Compound, Space group, Method, Remark, Bulk modulus B [GPa], expt.
cubic Ti4C3N, No. 221, PBE, -, 258, -
α-magnesium antimonide, -, SevenNet-0 (machine-learned potential), -, 41, "bulk modulus 38 GPa (trigonal CaAl2Si2-type, 300 K, equation of state fit to powder XRD)"
tetragonal Cd2SeTe, No. 115, PBE+D3(BJ), -, 46, -
rhombohedral Au6CdZrSe6, No. 146, PET-MAD-S 1.6 (machine-learned potential), -, 31, -
hexagonal CaInAs, No. 194, PBEsol, -, 44, -
rhombohedral TiRuFe2O6, No. 146, PET-OMat-S (machine-learned potential), -, 188, -
trigonal CdHg2SeTe2, No. 156, PBEsol, -, 44, -
LiHgC12, P6/mmm, GFN1-xTB (tight binding), -, 107, -
B3 aluminum phosphide, -, PBE, -, 83, bulk modulus 95 GPa
cubic Co (cobalt), No. 225, LAK, -, 184, bulk modulus 182 GPa (300 K)
tetragonal Fe5Co2PtNi2, No. 123, EAM (force field), doubtful: it relaxed to a cell whose proportions differ from the given one's by over 8%, 174, -
orthorhombic WNb, No. 65, MACE-MPA-0 (machine-learned potential), -, 280, -
orthorhombic ScBa2Cu3O7, No. 47, MACE-MPA-0 (machine-learned potential), -, 81, -
cubic CsKTeCl6, No. 216, PET-MAD-S 1.6 (machine-learned potential), -, 13, -
orthorhombic Zn3HgSTe3, No. 25, PBEsol, -, 52, -
α-Sn, Fd-3m, PBE, -, 36, bulk modulus 42.5 GPa (semiconducting form)
Sn3WO8, P2, CHGNet 0.3.0 (machine-learned potential), -, 40, -
tetragonal RbPbI2Br, No. 123, PET-OMat-S (machine-learned potential), -, 16, -
rhombohedral ScBi2FeO6, No. 146, CHGNet 0.3.0 (machine-learned potential), -, 85, -
tetragonal TiTaCo6, No. 123, EAM (force field), -, 185, -
tetragonal GeSi3, No. 115, PBE, -, 82, -
trigonal HgZnS2, No. 156, optB88-vdW, -, 67, -
tetragonal Pb2SnTiO6, No. 123, PBEsol, -, 176, -
tetragonal Mg2ZrTiO6, No. 123, PBEsol, -, 179, -